Calculated properties

Ti3Al7 [P-4m2]
functional: DFT-r2SCAN
cell volume per atom: 15.6 Å^3/atom

AgAl27Sn14Te14 [P1]
functional: HSEsol
cell volume per atom: 29.4 Å^3/atom

Hf8O15 [P1]
functional: DFT-r2SCAN
cell volume per atom: 11.5 Å^3/atom

Ba4Cu3O6(CO3) [Imm2]
functional: r2SCAN+U
cell volume per atom: 14.7 Å^3/atom

BaLaPd2B2N2 [P4/nmm]
functional: DFT-r2SCAN
cell volume per atom: 15.5 Å^3/atom

Rb2Co3Ni6In6Sn5 [R-3m]
functional: r2SCAN+rVV10
cell volume per atom: 20.4 Å^3/atom

LiCaZnSiC6 [Cm]
functional: DFT-r2SCAN
cell volume per atom: 12.9 Å^3/atom

Cs9PTe3 [Pm-3m]
functional: r2SCAN+rVV10
cell volume per atom: 51.4 Å^3/atom

Li2AgIn4Rh5F30 [P-3]
functional: DFT-r2SCAN
cell volume per atom: 12.8 Å^3/atom

CuMg2ScSe4 [Cm]
functional: DFT-r2SCAN
cell volume per atom: 22.6 Å^3/atom

OsTeS [P2_13]
functional: r2SCAN+rVV10
cell volume per atom: 18.4 Å^3/atom

Ca3Sc2Sn3 [P6_3/mcm]
functional: DFT-r2SCAN
cell volume per atom: 28.1 Å^3/atom

Cu2Ta4O11 [C2221]
functional: DFT-HSE06
cell volume per atom: 12.3 Å^3/atom

Nb49Ge15 [P1], spin polarization neglected
functional: DFT-r2SCAN
cell volume per atom: 17.6 Å^3/atom

AlZr2SiTe2 [P-4m2]
functional: DFT-r2SCAN
cell volume per atom: 23.2 Å^3/atom

cubic thulium(III) oxide
functional: DFT-HSE06
cell volume per atom: 14.0 Å^3/atom
observed: volume 14.43 Å³/atom (diffraction)

KNa2Cu2AgP2 [P-3m1]
functional: DFT-r2SCAN
cell volume per atom: 20.8 Å^3/atom

NaTi2O3 [P-3m1]
functional: DFT-r2SCAN
cell volume per atom: 10.4 Å^3/atom

Na2BaMg(PO4)2 [P-3]
functional: DFT-r2SCAN
cell volume per atom: 12.1 Å^3/atom
observed: volume 12.17 Å³/atom (diffraction)

Ni2GaSi [P2_1/m]
functional: DFT-PBEsol
cell volume per atom: 12.3 Å^3/atom

B2SO6 [P2_1/c]
functional: r2SCAN+rVV10
cell volume per atom: 10.8 Å^3/atom

CuRu2Br6 [Cm]
functional: DFT-r2SCAN
cell volume per atom: 24.1 Å^3/atom

Nb2MoO3 [P4/mmm]
functional: DFT-PBEsol
cell volume per atom: 12.0 Å^3/atom

Cr2TeO6 [P4_2/mnm]
functional: DFT-HSE06
cell volume per atom: 10.3 Å^3/atom
observed: volume 10.35 Å³/atom (diffraction)

K2TaNbO6 [P4mm]
functional: DFT-r2SCAN
cell volume per atom: 12.8 Å^3/atom

BeWN2 [P63mc]
functional: DFT-r2SCAN
cell volume per atom: 8.9 Å^3/atom

Ti2MoTe2S4 [R-3m]
functional: r2SCAN+rVV10
cell volume per atom: 21.4 Å^3/atom

LiAlSi2P4 [I-4]
functional: r2SCAN+rVV10
cell volume per atom: 19.0 Å^3/atom

titanium dioxide [P-1]
functional: DFT-r2SCAN
cell volume per atom: 11.5 Å^3/atom
observed: TiO2 (P42/mnm): volume 10.41 Å³/atom (diffraction)

Mg3Cu2 [C2/m]
functional: DFT (LDA)
cell volume per atom: 16.2 Å^3/atom

Sc2Hf3Co3Cu2Sn2Sb3 [Imm2]
functional: r2SCANh
cell volume per atom: 18.7 Å^3/atom

ZnGeMoO6 [Pbcn]
functional: DFT-HSE06
cell volume per atom: 10.3 Å^3/atom